Simulation summary

HSE06 run on MnAlSi in I4mm (remark: doubtful) finished: hole effective mass (harmonic mean over directions) = 1.092 mₑ
r2SCAN run on Al2Si4Ta3 in C2, No. 5, keeping the Mo3Al2Si4 lattice finished: electronic density of states near the Fermi level (within about 0.2 eV) = 0.157 states/eV per atom
PET-OMAD-S (machine-learned potential) run on O3W in P4/nmm, No. 129, -3.6% biaxial strain parallel to (100) (remark: doubtful: the cell's symmetry or starting geometry may have kept it from a lower structure) finished: average volume per atom = 13.5 Å³/atom [measured: unstrained O3W (P4/nmm): volume = 13.83 Å³/atom (diffraction)]
r²SCAN+SOC run on Hf3AuCu2 in P4/mmm finished: calculated E_gap = 0.00 eV
MACE-MPA-0 (machine-learned potential) run on Ba2BiO6Os in R-3, No. 148, uniaxial strain ε = -1.5% along [1-100] (remark: not the ground state; doubtful: the cells may differ in a second way, such as a distortion that only some of them made, so their differences needn't come from the stated change) finished: lowest zone-center optical phonon frequency (negative if imaginary) = 47.14 cm^-1
PBEsol run on CaLu2NSb in P4/mmm, No. 123, keeping the CaLa2SbN lattice finished: electronic density of states near the Fermi level (within about 0.2 eV) = 0.897 states/eV per atom, Drude ħω_p (rms average over x, y and z) = 4.764 eV, in-plane Drude plasma frequency = 4.510 eV, intraband plasma frequency ω_p (E ∥ c) = 5.236 eV, product of resistivity and electron mean free path, averaged over directions = 11.11 10⁻¹⁶ Ω m², ρλ perpendicular to the c-axis = 11.89 10⁻¹⁶ Ω m²
r2SCAN run on ordered SnSe0.5S1.5 in R-3m, No. 166, -2.4% biaxial strain parallel to (0001) finished: strain energy = 9.175 meV per atom, mean in-plane stress σ_∥ (positive = tensile) = -2.616 GPa
LDA run on GaS in R-3m, No. 166, shear strain of +2.25% between the [1-100] and [0001] directions finished: calculated E_gap = 1.36 eV [measured: GaS (3-layer polytype, R-3m): band gap = 2.55 eV (film, room-temperature photoluminescence)]
r2SCAN run on AgGaMgS4Zn in I-4, No. 82 finished: hole effective mass (harmonic mean over directions) = 0.737 mₑ, highest zone-center phonon frequency of the computed cell = 356.4 cm^-1, ΔE_mix vs. I-42m AgZn2GaS4 and I-42m AgMg2GaS4 = 0.126 meV per atom
OFR2 run on CdCuO2 in I-42d, No. 122 finished: calculated E_gap = 0.00 eV
PBEsol run on Na2Te4TiTl2 in C222, No. 21 finished: hole effective mass (harmonic mean over directions) = 0.960 mₑ
PBEsol+DMFT run on CuAl2-type NiTa2, +1% biaxial strain parallel to (100) finished: largest local d moment surviving at long times in the paramagnet = 0.054 μB, max. instantaneous d moment = 1.084 μB, m*/m_band = 1.052